{"formula": "InMnI3 (001) surface", "sg": "C2/m, no. 12", "case": "10.6 Å film", "xc": "GGA-PBEsol", "remark": "not the ground state", "E_vac − E_CBM [eV]": 4.15}
{"formula": "Ba3LaTi4O12", "sg": "P4/mmm", "case": "Cs substituting for Ba (site 2 of 3), 1 in 6", "xc": "HSE12", "remark": "doubtful: the cells may differ in a second way, such as a distortion that only some of them made, so their differences needn't come from the stated change", "density of electronic states g(E) within roughly 0.4 eV on either side of the Fermi level [states/eV per atom]": 0.114}
{"formula": "ordered CaHf0.5Zr1.5Ir2", "sg": "C222, no. 21", "xc": "HSE", "density of electronic states g(E) within roughly 0.4 eV on either side of the Fermi level [states/eV per atom]": 0.516}
{"formula": "W3Al8", "case": "(100)-cut slab, about 13 Å thick ({320} on the underlying tetragonal axes), with Co for the outermost Al", "xc": "GGA-PBEsol", "density of electronic states g(E) within roughly 0.2 eV on either side of the Fermi level [states/eV per atom]": 0.511, "spin polarisation in the vicinity of the Fermi level [%]": -23.02, "maximum local spin moment [Bohr magnetons]": 0.950}
{"formula": "Ca4Mg3", "sg": "R-3, no. 148", "case": "neutral calcium self-interstitial, 28-atom cell, Ca-rich", "xc": "PET-MAD-S 1.6 (machine-learned potential)", "defect formation enthalpy ΔH_f [eV]": 1.28}
{"formula": "GaAl2PSb2 (100) surface", "sg": "Imm2, no. 44", "case": "6.3 Å film", "xc": "DFT-LDA", "calculated energy band gap [eV]": 0.24}
{"formula": "double perovskite lanthanum cobalt manganese oxide", "sg": "P21/c, no. 14", "xc": "GGA-PBEsol", "magnetization M [μB per atom]": 0.60, "expt.": "saturation moment per atom 0.568 μB (powder, 5 K, vibrating-sample magnetometry at 5 T)"}
{"formula": "Y2AgSe", "sg": "Cmcm", "xc": "r²SCAN", "V/N [Å^3/atom]": 24.5}
{"formula": "V2W3N5", "sg": "P-6m2, no. 187", "case": "neutral antisite vanadium on the tungsten sublattice (site 2 of 2), 40-atom cell", "xc": "r²SCAN", "mean outward NN displacement Δr around the defect [Å]": -0.038, "maximum host-atom displacement [Å]": 0.061}
{"formula": "TaNb2N3", "sg": "P-3m1, no. 164", "case": "zirconium substituting for niobium (site 1 of 2), 1 in 16", "xc": "SG4", "density of electronic states g(E) within roughly 0.4 eV on either side of the Fermi level [states/eV per atom]": 0.221}
{"formula": "ordered AlP0.4As0.4Sb0.2 (010) surface", "sg": "Cm, no. 8", "case": "8.0 Å film", "xc": "GGA-PBEsol", "surface energy γ [J/m²]": 0.78}
{"formula": "Mg4Pd3In", "sg": "P4/mmm, no. 123", "case": "neutral antisite magnesium on the indium sublattice, 32-atom cell, from the pure elements", "xc": "GGA-PBEsol", "defect formation enthalpy ΔH_f [eV]": 0.21}